DFT results

Task: estimate the DFT (PBEsol) result for Al1 N4 Sc2 Y1 [#12].
Answer: cell volume per atom 11 Å^3/atom

Q: What does Vashishta (force field) give for α-cristobalite SiO2 [#92] (uniaxial strain ∥ [110]: -1%)?
A: The elastic strain energy is 0.227 meV/atom and the uniaxial stress σ (positive in tension) is -0.532 GPa.

Q: What does r²SCAN+rVV10 give for a nanosheet of Hf2 S2 Se4 Zr1 (uniaxial strain of +2.25% in the sheet plane, transverse to the shortest primitive vector, no Poisson relaxation)?
A: The directionally averaged hole effective mass (harmonic mean) is 0.229 m0.

Q: What does DFT (PBEsol) give for Ge1 Mg1 N4 Si2 [#82] (at 8 GPa)?
A: The cell volume per atom is 11 Å^3/atom.

Q: What does PET-OMAD-S (machine-learned potential) give for Mo1 N1 Ti1 [#119]?
A: The cell volume per atom is 12 Å^3/atom.

Q: What does DFT (PBEsol) give for O8 Si1 Sn2 Zr1 [#156]?
A: The cell volume per atom is 26 Å^3/atom.

Q: What does DFT (PBE) give for Al2 Co2 Cu3 [#160]?
A: The density of electronic states g(E) within roughly 0.2 eV on either side of the Fermi level is 0.715 states/eV per atom, the spin polarization around the Fermi energy is -48.34 % and the largest local magnetic moment (spin contribution) is 1.653 μ_B.

Q: What does r²SCAN+SOC give for I1 Ta2 [#12]?
A: The density of electronic states g(E) within roughly 0.2 eV on either side of the Fermi level is 0.835 states/eV per atom and the ⟨vF⟩ is 3.622 10⁵ m/s.

Q: What does r2SCAN meta-GGA give for Ga1 Si1 [#225]?
A: The density of electronic states g(E) within roughly 0.2 eV on either side of the Fermi level is 0.398 states/eV per atom, the ⟨vF⟩ is 14.15 10⁵ m/s and the total energy with respect to the I-4m2 structure is 19.86 meV/atom.

Task: estimate the DFT-LDA result for Cd1 Pb1 Sc4 [#187] (uniaxial strain ∥ [1-100]: +3%).
Answer: density of electronic states g(E) within roughly 0.2 eV on either side of the Fermi level 1.390 states/eV per atom

Q: What does Stillinger-Weber (force field) give for Hg2Zn5S6Te [R3m] (remark: without LO-TO splitting)?
A: The ω_max(Γ) is 448 1/cm.

Task: estimate the r2SCAN meta-GGA result for Ba1 H2 [#136].
Answer: total energy with respect to the P63/mmc structure 159.6 meV/atom

Q: What does DFT-LDA give for C5 V3 W2 [#119]?
A: The ΔHf is 0.3 eV/atom.

Q: What does MACE-MPA-0 (machine-learned potential) give for Cu2AsBr [R3m] (remark: doubtful: it relaxed to a cell whose proportions differ from the given one's by over 8%)?
A: The single-crystal elastic constant C11 is 40.30 GPa, the single-crystal elastic constant C12 is 26.78 GPa, the single-crystal elastic constant C13 is 30.53 GPa, the single-crystal elastic constant C33 is 75.59 GPa and the single-crystal elastic constant C44 is 7.04 GPa.

Task: estimate the DFT (PBEsol) result for MoSi2-type Au2Al [I4/mmm] (-2% uniaxial strain along [001]).
Answer: minimum optical phonon frequency ω_min at the Γ point (imaginary modes negative) 97.06 1/cm

Task: estimate the SevenNet-l3i5 (machine-learned potential) result for N6 Nb3 Ti2 W1 [#156].
Answer: minimum optical phonon frequency ω_min at the Γ point (imaginary modes negative) 38.57 1/cm

Q: What does SevenNet-l3i5 (machine-learned potential) give for Sn2Si3Ge5 [R3m] (remark: without LO-TO splitting)?
A: The ω_max(Γ) is 328 1/cm.

Task: estimate the WC result for Ni2MoWSi8 [C222].
Answer: density of electronic states g(E) within roughly 0.4 eV on either side of the Fermi level 0.665 states/eV per atom

Q: What does PET-OMat-S (machine-learned potential) give for Ge1 O3 Ti1 [#99]?
A: The cell volume per atom is 13 Å^3/atom.

Q: What does PBE+D3(BJ) give for ordered MoSe1.5Te0.5 [#156] (uniaxial strain ∥ [11-20]: +1%)?
A: The cell volume per atom is 21 Å^3/atom.

Task: estimate the MACE-MPA-0 (machine-learned potential) result for open-framework Si (Si24) [Cmcm] (-3.6% uniaxial strain along [010]).
Answer: elastic strain energy 13.41 meV/atom and uniaxial stress σ (positive in tension) -5.285 GPa

Q: What does PET-MAD-S 1.6+D3(BJ) (machine-learned potential) give for SrTiO3 [Amm2] (at 1.5 GPa)?
A: The cell volume per atom is 12 Å^3/atom.
When SrTiO3 (Pm-3m) at ambient pressure is measured, the volume is 11.91 Å³/atom (diffraction).

Q: What does r2SCAN meta-GGA give for Pd1 Pt1 Si2 Ti2 [#31] (under uniaxial strain of +2.4% in the [001] direction, other dimensions fixed)?
A: The average nearest-neighbour interatomic distance is 2.506 Å, the shortest Ti nearest-neighbour distance is 2.649 Å and the longest Ti–X distance (X = first-shell neighbor) is 3.380 Å.

Q: What does DFT (PBE) give for ordered Ge0.125Si0.875 [#115] (-3% equibiaxial strain in (001), other strain components zero) (remark: doubtful: the gap is so narrow that the bands may be inverted)?
A: The effective mass of electrons is 0.37 m0.